DFT results

| compound | symmetry | system | measured | method | remark | calculated smallest direct gap [eV] |
|---|---|---|---|---|---|---|
| ScBiO2Te | I4mm | -3% biaxial strain in the (110) plane, other dimensions held | - | GW (G0W0@PBE) | - | 2.540 |
| dolomite-type BaB₂SnO₆ | - | - | - | r2SCAN | - | 4.822 |
| ZrC | P6₃mc | - | - | AM05 | - | 0.659 |
| Sb₂AsPSe₈ | - | freestanding sheet | - | HSE06@PBE | - | 1.145 |
| ordered Ba₀.₅Sr₀.₅ZrO₃ | Amm2 | -0.5% strain applied along the [001] axis | - | HSE06@PBE | - | 5.478 |
| ordered GaP₀.₅As₀.₅ | P3m1 | - | GaP0.5As0.5 (alloy, F-43m): smallest direct gap 2.04 eV (polycrystal, 1e+17 carriers per cm³, 300 K, electroreflectance) | r2SCAN | - | 1.293 |
| rock-salt CsF | Fm3̄m | +3% biaxial strain parallel to (001) | - | LDA | - | 5.266 |
| InGa₂BN₄ | P3m1 | at 8 GPa | - | GW (G0W0@PBEsol) | - | 1.917 |
| ordered Hf₀.₈Zr₀.₂S₂ | - | freestanding sheet, uniaxial strain εyy = +3%, y in-plane and ⊥ shortest lattice vector | - | HSE06@PBE | - | 2.129 |
| GeBi₄Te₇ | P3̄m1 | [11̄00]–[0001] shear strain: +4.5% | unstrained GeBi4Te7 (P-3m1): band gap 0.21 eV (electrical resistivity) | PBE0 | - | 1.256 |
| SnSSe | - | freestanding sheet, +2.4% uniaxial strain along the shortest lattice vector | - | optB88-vdW | - | 1.306 |
| wurtzite AlN | P63mc | at 2.5 GPa | AlN (P63mc) at ambient pressure: band gap 6.19 eV (7 K) | HSE06 | - | 5.668 |
| ordered Ca₀.₅Sr₀.₅HfO₃ | P4/mmm | at 3 GPa | - | TPSS | - | 4.198 |
| BiInSb₄Te₉ | - | freestanding sheet, biaxial in-plane strain ε = +0.8% | - | HSE06@PBE | - | 1.094 |
| AuScO₂ | P6₃/mmc | - | - | HSE06 | doubtful: the step to a band edge, which was taken from another method's bands, may not hold here | 3.182 |
| Ga3Al3NAs5 | Pmm2 | - | - | HSE06@PBE | - | 1.209 |
| β-GaN | - | +0.8% strain applied along the [001] axis | unstrained GaN (zincblende, F-43m): band gap 3.3 eV (low temperature) | PBE | - | 1.510 |
| Na₃AsS₄ | P4̄2₁c | - | - | HSE06@PBE | - | 2.537 |
| ordered Hf₀.₂₅Zr₀.₅Ti₀.₂₅O₂ | Cmm2 | +2.4% biaxial strain parallel to (001) | - | PBE0 | - | 4.928 |
| YSeH | P6̄m2 | -2.4% strain applied along the [112̄0] axis | - | HSE06@PBE | - | 2.715 |
| BaPbZr₂O₆ | P4/mmm | at 5 GPa | - | PBEsol | - | 3.562 |
| GaSc₃O₆ | R3 | +1% biaxial strain parallel to (0001) | - | SCAN | - | 4.917 |
| spinel MgGa₂O₄ | - | - | - | WC | - | 3.241 |
| Be₃MgO₄ | Pm | - | - | HSE06@PBE | - | 7.415 |
| rutile GeO2 | P42/mnm | started as rutile | band gap 4.6 eV (rutile) | HSE06@PBE | - | 3.420 |
| ordered Cd₀.₂₅Zn₀.₇₅Te | P3m1 | +2.4% biaxial strain parallel to (0001) | - | LDA | - | 0.728 |
| ordered Ga₀.₅Al₀.₅BN₂ | Cm | uniaxially strained by +3% along [001], zero transverse strain | - | PBE0@PBE | - | 5.732 |
| Ga2AlAs3 | P3m1 | -1.5% biaxial strain in the (0001) plane | - | r2SCAN+rVV10 | - | 1.418 |
| anatase-type SnO₂ | - | -1% strain applied along the [110] axis | unstrained SnO2 (rutile, P42/mnm): band gap 3.7 eV (0 K) | GW (G0W0@PBE) | - | 3.491 |
| Cd8Se3Te5 | Pm | Pm order with 33% unlike pairs | - | HSE06 | - | 1.113 |
| ordered In₀.₂₅Ga₀.₂₅Al₀.₅N | I4̄ | - | - | GW (G0W0@PBE) | - | 3.278 |
| ordered Cd₀.₅Zn₀.₅In₂O₄ | F4̄3m | - | - | revPBE | - | 1.310 |